Calculated properties

[SevenNet-l3i5 (machine-learned potential)] Mg₂Zn₃Al₂ in C2/m (remark: doubtful: it relaxed to a cell whose proportions differ from the given one's by over 8%): E_form = 0.0 eV per atom
[r2SCAN] ZnCd₅Se₃TeS₂ in Pm (remark: doubtful: it includes the strain energy of another functional's geometry): E_form = -0.7 eV per atom
[PBEsol] YAl₃O₆ in C2/c: E_form = -3.2 eV per atom
[WC] Ba₃Lu₂O₆ in I4/mmm (remark: doubtful: it includes the strain energy of another functional's geometry): E_form = -3.2 eV per atom
[PET-OMat-S (machine-learned potential)] PuGa₂ in Fd3̄m: E_form = -0.5 eV per atom; vs observed: PuGa2 (P6/mmm): formation enthalpy = -189.9 kJ/mol (solution calorimetry)
[AM05] In₃Ga₂AlP₄Sb₂ in Cm (remark: doubtful: it includes the strain energy of another functional's geometry): E_form = -0.2 eV per atom
[PET-OMAD-S (machine-learned potential)] MgCdSSe in P4/mmm: E_form = -0.9 eV per atom
[MACE-MPA-0 (machine-learned potential)] Mg₆Bi₂N in Fm3̄m: E_form = -0.3 eV per atom